Computed values

Task: estimate the r²SCAN+D3(BJ) result for AlCuI₄ in P2/m, #10 (P = 1.5 GPa).
Answer: cell volume per atom 29.1 A^3/atom

Task: estimate the LAK result for CGe₂Si in P-4m2, #115 (under biaxial strain of -2% in the (100) plane).
Answer: cell volume per atom 16.4 A^3/atom

Task: estimate the PET-OMat-S (machine-learned potential) result for CoCs₂F₆Na in Fm-3m, #225 (ε_[111] = -1%, uniaxial).
Answer: cell volume per atom 16.8 A^3/atom

Task: estimate the PET-OMat-S (machine-learned potential) result for C₂NbSi in P6₃mc, #186.
Answer: cell volume per atom 12.5 A^3/atom

Q: What does PET-OMat-S (machine-learned potential) give for ScGeSbTe4 in F222 (F222 order)?
A: The cell volume per atom is 30.8 A^3/atom.

Task: estimate the PET-OMAD-S+D3(BJ) (machine-learned potential) result for AsGa₄In₂P₅ in Cm, #8 (ε_[100] = -2.4%, uniaxial).
Answer: cell volume per atom 21.4 A^3/atom

Task: estimate the DFT-r2SCAN result for N₂ScTi in P4/mmm, #123.
Answer: cell volume per atom 10.4 A^3/atom

Task: estimate the DFT-PBE result for TiCoNiSi3 in R3m (+1% biaxial strain in the (0001) plane).
Answer: cell volume per atom 14.0 A^3/atom

Q: What does DFT-PBEsol give for Ge₄Si₃Sn in P-43m, #215 (under biaxial strain of -1.5% in the (111) plane)?
A: The cell volume per atom is 22.5 A^3/atom.

Q: What does PET-OMat-S (machine-learned potential) give for Hf₃N₈Ta₅ in Pmm2, #25?
A: The cell volume per atom is 11.1 A^3/atom.

Q: What does DFT-r2SCAN give for Cu₂Mg in I4/mmm, #139?
A: The cell volume per atom is 13.8 A^3/atom.
When Cu2Mg (Fd-3m) is measured, the volume is 14.42 Å³/atom (diffraction).

Q: What does DFT-PBEsol give for face-centered cubic cobalt?
A: The cell volume per atom is 10.5 A^3/atom.
In experiments on it, the volume is 11.13 Å³/atom (diffraction).

Task: estimate the SevenNet-l3i5 (machine-learned potential) result for N₂TiW in P3m1, #156.
Answer: cell volume per atom 12.1 A^3/atom

Q: What does PET-OMAD-S (machine-learned potential) give for Mo (molybdenum) (ε_[111] = +1.2%, uniaxial)?
A: The cell volume per atom is 15.4 A^3/atom.
In experiments on unstrained Mo (Im-3m), the volume is 15.57 Å³/atom (diffraction).

Q: What does DFT-PBE give for body-centered cubic gold?
A: The cell volume per atom is 18.2 A^3/atom.
As measured, Au (Fm-3m) has a volume of 16.88 Å³/atom (293 K, diffraction).

Q: What does DFT-PBEsol give for C₂MoSc in P6₃/mmc, #194?
A: The cell volume per atom is 10.9 A^3/atom.

Q: What does DFT-PBE give for Ge₃Mn₂SiTm₂ in Immm, #71?
A: The cell volume per atom is 18.1 A^3/atom.

Q: What does DFT-r2SCAN give for Al₇NiPt₂Ru₄ in P4mm, #99 (ε_[110] = -2.4%, uniaxial)?
A: The cell volume per atom is 13.2 A^3/atom.

Q: What does DFT-r2SCAN give for HfTe₄Ti in P-4m2, #115?
A: The cell volume per atom is 28.9 A^3/atom.

Q: What does DFT-PBEsol give for NaCl-type cesium iodide (under biaxial strain of +3% in the (111) plane)?
A: The cell volume per atom is 56.4 A^3/atom.
As measured, unstrained CsI (Pm-3m) has a volume of 47.62 Å³/atom (diffraction).

Task: estimate the CHGNet 0.3.0 (machine-learned potential) result for HfO₄V in Pc, #7 (P = 4 GPa).
Answer: cell volume per atom 10.7 A^3/atom

Task: estimate the PET-OMAD-S (machine-learned potential) result for CdO₄Zn₃ in Amm2, #38 (under biaxial strain of +0.5% in the (001) plane).
Answer: cell volume per atom 12.8 A^3/atom

Q: What does EAM (force field) give for MoTi in C2/m, #12 (ε_[001] = +1.5%, uniaxial)?
A: The cell volume per atom is 16.5 A^3/atom.

Q: What does MACE-MPA-0 (machine-learned potential) give for Ge₂NaZn₂ in I4/mmm, #139 (ε_[001] = +1%, uniaxial)?
A: The cell volume per atom is 19.9 A^3/atom.